- TiTaWAl9 (Fmm2, orthorhombic): DFT (PBEsol) electronic density of states near the Fermi level (within about 0.4 eV) 0.260 states/eV per atom
- AgCuS2 (P21/c), +1.5% biaxial strain in the (001) plane: PET-OMat-S (machine-learned potential) (remark: doubtful: it relaxed to a cell whose proportions differ from the given one's by over 8%) energy relative to the unstrained structure 1.933 meV per atom, mean biaxial stress (tension positive) 1.081 GPa
- LaSO (Cmce, orthorhombic), -0.75% uniaxial strain parallel to [100]: r2SCAN0 calculated band gap 3.43 eV; vs lab value: LaSO (Cmce): optical gap = 2.56 eV (the onset of absorption within the sulphur pairs, at an unstated temperature, by diffuse reflectance, on a powder)
- Ba2SrTi3O9 (Cmmm, orthorhombic): DFT (PBE) mean atomic volume 12.9 A^3/atom
- NbZr3C2Ge2 (Cmm2): DFT (PBE) mean atomic volume 20.4 A^3/atom
- ordered Mg0.5Cd0.5Se (P3m1, trigonal): DFT-LDA heat of formation -0.89 eV/atom
- FeAlN2O8 (C2, monoclinic): DFT (PBE) average distance from the Fe site to its 4 nearest neighbors 1.930 Å
- Co3NiCu2 (Cm), +2% uniaxial strain along [010], other dimensions held: DFT (PBE) magnetization M 0.93 μB/atom
- Ba2CaWO6 (I4/m, tetragonal), biaxially strained by +2.4% in the (110) plane, cell otherwise fixed: PET-OMAD-S (machine-learned potential) energy relative to the unstrained structure 14.08 meV per atom, mean biaxial stress (tension positive) 6.003 GPa
- Al4C2Sn (R3m, rhombohedral): DFT (PBE) mean atomic volume 15.8 A^3/atom
- SnTiC2 (R-3m, rhombohedral), -1.2% biaxial strain parallel to (0001): DFT (PBEsol) relative change in the (0001) interplanar spacing 0.694 %
- PbRu2ZrO6 (P4/mmm, tetragonal): DFT (r2SCAN) spin polarization near the Fermi level -80.47 %, maximum site-projected spin moment 0.622 μ_B